First-principles data

PBEsol gives SnGe₂O₆ (C2) (P1 ordered phase, 33% dissimilar pairs) (remark: doubtful: it includes the strain energy of another functional's geometry) a total energy with respect to the C2 configuration with 67% unlike-atom pairs of 7.625 meV per atom.
GW (G0W0 from LDA) gives SnPtS4 (P3m1) (+1.6% biaxial strain in the (0001) plane, other dimensions held) a calculated smallest direct gap of 2.027 eV.
PBEsol gives B3 aluminium phosphide ((110) plane strained biaxially by +0.5%) a calculated band gap E_g of 1.42 eV. Experiment gives unstrained AlP (F-43m) a band gap of 2.45 eV (300 K, indirect).
MACE-MPA-0 (machine-learned potential) predicts that CdMn₂ZnTe₄ (Cm) (biaxially strained by +2% in the (001) plane, cell otherwise fixed) has a strain energy per atom of 6.912 meV per atom and a half-trace of the in-plane stress tensor (compression negative) of 1.635 GPa.
PET-MAD-S 1.6 (machine-learned potential) predicts that InScAl₂N₄ (P3m1) has a softest optical mode frequency at q = 0 (negative if unstable) of 88.34 cm⁻¹.
PBEsol gives rock-salt SrTe (Fm-3m) a volume per atom of 36.0 Å^3/atom.
PBE predicts that YGa₂N₃ (Cmcm) has a heat of formation of -0.44 eV/atom.
PBEsol predicts that GeSi2 (Imma) (at 4.5 GPa) (remark: without LO-TO splitting) has a highest phonon wavenumber at q = 0 (without LO–TO splitting) of 522 cm⁻¹.
HSE06@PBE gives Ca₂MgH₄As₂O₁₀ (P1̄) a calculated band gap E_g of 5.96 eV.
HSE06@PBE predicts that KF (Fm-3m) has a calculated smallest direct gap of 8.901 eV. In the lab, KF (Fm-3m) shows a band gap of 10.8 eV.
LDA predicts that LaSc₄InN₆ (C2/m) has a directional harmonic mean hole mass ⟨1/m_h*⟩⁻¹ of 0.567 m_0.
MACE-MPA-0 (machine-learned potential) gives SnSi₂Ge₃ (Imm2) (uniaxial strain ε = -2% along [010]) a volume per atom of 23.6 Å^3/atom.
GFN1-xTB (tight binding) predicts that SnSi₄Ge₅ (Cm) (uniaxial strain ε = -1% along [001]) has a calculated band gap E_g of 0.32 eV.
r²SCAN predicts that Al₂AsSb (P3m1) has a volume per atom of 26.1 Å^3/atom.
PBE predicts that HgZnS2 (P3m1) (-1.6% uniaxial strain along [0001]) has a calculated smallest direct gap of 0.435 eV.
optB88-vdW predicts that a sheet of GeSb₂SeTe₃ (+2% equibiaxial in-plane strain) (remark: without LO-TO splitting) has a highest phonon wavenumber at q = 0 (without LO–TO splitting) of 165 cm⁻¹.
PBEsol predicts that Y2O2Se (P-3m1) (-2% uniaxial strain along [0001]) has an effective mass of electrons of 0.63 m_0.
PBEsol predicts that ScYAl2O6 (R32) (at 6 GPa) has a volume per atom of 9.5 Å^3/atom.
PBEsol predicts that K₂MnS₂ (Ibam) (uniaxial strain ε = +1.6% along [100]) has a largest S–ligand distance in the first coordination shell of 2.407 angstrom and an average Poisson strain of -0.543 %.
PBE+U predicts that Ba₂MnCrO₆ (P4/mmm) has an average DOS within approximately ±0.2 eV of the Fermi level of 0.510 states/eV per atom, a DOS spin polarization near E_F of 92.60 % and a maximum site-projected spin moment of 3.481 μ_B.
rev-vdW-DF2 gives CuFeSeTe (Pmm2) (constrained to the MnFeSeTe lattice) an average nearest-neighbour interatomic distance of 2.447 angstrom and a mean distance d_avg of the 8 nearest atoms from the Cu site of 2.518 angstrom.
PET-OMat-S (machine-learned potential) predicts that Co₄ZnPb (P6̄m2) (remark: without LO-TO splitting) has a highest phonon wavenumber at q = 0 (without LO–TO splitting) of 253 cm⁻¹.
rSCAN gives a sheet of AgBiPCl (+1% biaxial strain in its plane) a calculated smallest direct gap of 0.997 eV.
PBEsol gives InGaAlP₃ (Cm) (uniaxial strain ε = +1% along [010]) a directional harmonic mean hole mass ⟨1/m_h*⟩⁻¹ of 0.239 m_0, a strain energy per atom of 0.732 meV per atom and a uniaxial stress σ (positive in tension) of 1.109 GPa.